Simulation summary

MgZnSe₂ (magnesium zinc selenide) [No. 156]
functional: GGA-PBEsol
remark: without LO-TO splitting
top zone-centre optical mode: 292 cm-1

Bi3SbSeTe5 [Cm], (010) surface, 8.6 Å film
functional: HSE06 hybrid DFT
ionization potential: 4.94 eV

marcasite iron ditelluride, (001) slab, 7.8 Å thick film
functional: r2SCAN meta-GGA
remark: doubtful
ionization potential: 4.90 eV

InGa₃Sb₄ (indium gallium antimonide) [No. 38]
functional: GGA-PBE
volume: 31.5 Å³ per atom

B1 caesium iodide, (001) slab, 11.7 Å thick film
functional: r²SCAN+D4
computed direct gap Eg,dir: 4.530 eV
experimental value: bulk CsI (Pm-3m): band gap = 6.1 eV (300 K, Tl-activated scintillator)

orthorhombic cadmium orthostannate
functional: HSE06 hybrid DFT
computed largest energy gap near the Fermi level: 1.847 eV
computed occupied-unoccupied gap: 1.847 eV

fluorite cerium(IV) oxide
functional: HSE03
computed largest energy gap near the Fermi level: 3.161 eV
computed occupied-unoccupied gap: 3.161 eV
experimental value: band gap = 3.23 eV (fluorite, diffuse reflectance)

MgZn₂S₃ (magnesium zinc sulfide) [No. 8], (010) slab, 5.7 Å thick film
functional: HSE06@PBE
computed direct gap Eg,dir: 3.811 eV